Crystal, Space group, Functional, Volume [Å^3/atom], measured
Hf₂Ta₃, C2/m, PET-OMat-S (machine-learned potential), 19.8, -
Al₅InAs₆, P31m, PBEsol, 23.6, -
AgIBr₂, C2/m, PET-OMAD-S (machine-learned potential), 29.8, -
VCoSi, P6₃mc, r2SCAN, 12.1, "VCoSi (Pnma): volume = 12.23 Å³/atom (293 K, diffraction)"
tetragonal ZrO₂, -, TM, 11.3, volume = 11.16 Å³/atom (diffraction)
Sc₂Pd₁₂BiSb, I4/mmm, PBEsol, 15.8, -
TaNiGe, Pnma, MACE-MPA-0 (machine-learned potential), 14.3, -
TiMn₄Ga, F4̄3m, r2SCAN, 12.1, -
Hf2Mo2C3, C2/m, PET-MAD-S 1.6 (machine-learned potential), 12.7, -
SrCa3Ru2Ga2, Cm, HSE06, 29.9, -
CaMg2Hf9N3, P-3m1, PBEsol, 17.8, -
Sr₆SiSn₂, P6̄2m, r2SCAN, 36.8, -
Sr₄CdCuP₂As₂, Cm, r2SCAN, 27.3, -
BeZn₃SeS₃, R3m, r2SCAN, 18.9, -
Ta₅Mo₄, I4/mmm, MACE-MPA-0 (machine-learned potential), 17.0, -
Ca₂NiWO₆, P2₁/c, CHGNet 0.3.0 (machine-learned potential), 11.9, volume = 11.50 Å³/atom (diffraction)
ordered AlP₀.₆As₀.₄, C2, PBEsol, 21.5, -
ordered Cd₀.₅Hg₀.₅S₀.₂₅Se₀.₇₅, Amm2, SCAN+rVV10, 27.7, -
AgGaSeS, Pc, HSE06, 23.5, -
Mg₂PbSnTe₄, P2/m, BEEF-vdW, 31.3, -
GeBiTe3, P-31m, rev-vdW-DF2, 34.0, -
Cr8N, P42/mnm, PBEsol, 10.6, -
SrCo₂P₄, I4/mmm, SG4, 16.1, -
La₄Cu₄S₇O, R3m, PBEsol, 26.0, -
Ba₂AgO₄, I4/mmm, SevenNet-l3i5 (machine-learned potential), 17.1, -
MnBiO4, I41/amd, r2SCAN+rVV10, 13.8, -
PtTe₅, Cmmm, r2SCAN, 31.5, -
CaZrIr₂, P4/mmm, PET-OMAD-S (machine-learned potential), 18.3, -
PdAuBi₆, R3̄, r2SCAN+SOC, 29.2, -
α-Mg₂GeO₄, -, SevenNet-0 (machine-learned potential), 11.3, Mg2GeO4 (Fd-3m): volume = 10.01 Å³/atom (diffraction)
NbV5W4, P4/mmm, r2SCAN, 14.7, -
Pd₅Au, C2/m, EAM (force field), 15.1, -